According to DFT-HSE06, niobium tetratelluride [P4/mcc] has a calculated band gap of 0.0 eV. As measured, it has a band gap of 0 eV (metallic, no gap).

At the PBEsol+SOC level, a U2RhC2(001) slab [I4/mmm] (12.3 Å film) shows a calculated band gap of 0.0 eV. When bulk U2RhC2 (I4/mmm) is measured, the band gap is 0 eV (a metal, no gap).